Simulation summary

formula & space group & case & theory & V/N [Å³ per atom] & lab value \\
\hline
Cu3Au-type Pt₃In & - & +1.2% uniaxial strain along [001] & GGA-PBEsol & 16.0 & unstrained Pt3In (Pm-3m): volume = 15.86 Å³/atom (diffraction) \\
B2 RhAl & - & - & optB88-vdW & 13.8 & - \\
ScHfSnN & P3̄m1 & - & HSE & 16.7 & - \\
ZrTe₂ & R3̄m & - & r2SCAN+rVV10 & 32.1 & - \\
Ba₂IrNiO₆ & Fm3̄m & +3% biaxial strain in the (001) plane & GGA-PBEsol & 13.0 & - \\
Ba₄Tl₃InBi₃As & Cm & - & MACE-MPA-0+D3(BJ) (machine-learned potential) & 37.4 & - \\
InGa2SbAs4 & Pmm2 & - & MACE-MPA-0 (machine-learned potential) & 27.7 & - \\
Mg3NP & Pm-3m & - & r²SCAN & 14.2 & - \\
SrLi₂GeS₂Se₂ & C2 & +1% biaxial strain in the (001) plane & MS0 & 23.1 & - \\
Lu2RuP & Amm2 & - & BEEF-vdW & 19.8 & - \\
Na₈SF₆ & R3̄ & - & B3LYP+SOC & 16.3 & - \\
hexagonal OsB & - & - & GGA-PBEsol & 10.2 & - \\